First-principles data

At the PBEsol level, TaIr3Si2 in P4/mmm shows a volume of 13.8 Å³/atom. According to r2SCAN, Pb8SeS5Te2 in Fmm2 (remark: doubtful: the cell's symmetry or starting geometry may have kept it from a lower structure) has an energy of mixing from Pb4Se3Te and Pb4S3Te in the Fmmm structure of 4.086 meV/atom. According to r2SCAN+SOC, NbRhAu in I4mm has a density of states within about 0.2 eV of the Fermi level of 0.591 states/eV per atom and a mean Fermi velocity of 3.706 10⁵ m/s. At the MS0 level, V3Au2 in I4/mmm shows a density of states within about 0.4 eV of the Fermi level of 0.747 states/eV per atom. At the HSE06 level, the (100) surface plane of LaIrZn in Pnma (10.6 Å thick) (remark: doubtful: it includes the strain energy of another functional's geometry) shows a surface energy of 1.50 J/m2. At the HLE17 level, CaCuSb in P6_3/mmc (remark: doubtful: the gap is so narrow that the bands may be crossed or inverted) shows a theoretical smallest direct gap of 0.853 eV. At the r2SCAN level, H substituting for O in ZrSiO4 in I41/amd (1 in 24) shows a substitution energy of 6.75 eV. According to PBEsol, MgTm in Pm-3m has a volume of 27.6 Å³/atom. Experimentally, it has a volume of 26.35 Å³/atom (diffraction). At the PET-OMat-S+D3(BJ) (machine-learned potential) level, CuAg2TaSSe3 in Cm shows a volume of 25.4 Å³/atom. According to LDA, stannite-type Cu2HgSiTe4 (remark: doubtful: it includes the strain energy of another functional's geometry) has a formation energy of 0.01 eV/atom. At the HSEsol level, the (100) surface plane of ScHfTaO6 in P4_2nm (9.6 Å thick) shows an electron affinity of 3.63 eV. At the HISS level, gallium incorporated on the zinc sublattice (Ga_Zn) in Pt9CuZn2 in P4/mmm (substituted fraction x = 1/8) shows a density of states within about 0.4 eV of the Fermi level of 0.577 states/eV per atom.